r²SCAN+U gives rhombohedral I8Mn3Na2 (R-3m) an energy of formation of -1.02 eV/atom.
In experiments on Cd3N2 (Sc2O3 type, Ia-3), the formation enthalpy is 38.6 kcal/mol (298 K). r²SCAN gives rhombohedral Cd3N2 (R-3c) an energy of formation of 0.43 eV/atom.
r²SCAN predicts that orthorhombic F6HgMg2 (Pnma) has an energy of formation of -3.08 eV/atom.
Experimentally, Nd2O2S (P-3m1) has a formation enthalpy of -1734 kJ/mol (powder, average of compiled experimental values). GGA-PBE gives trigonal Nd2O2S (P-3m1) an energy of formation of -3.04 eV/atom.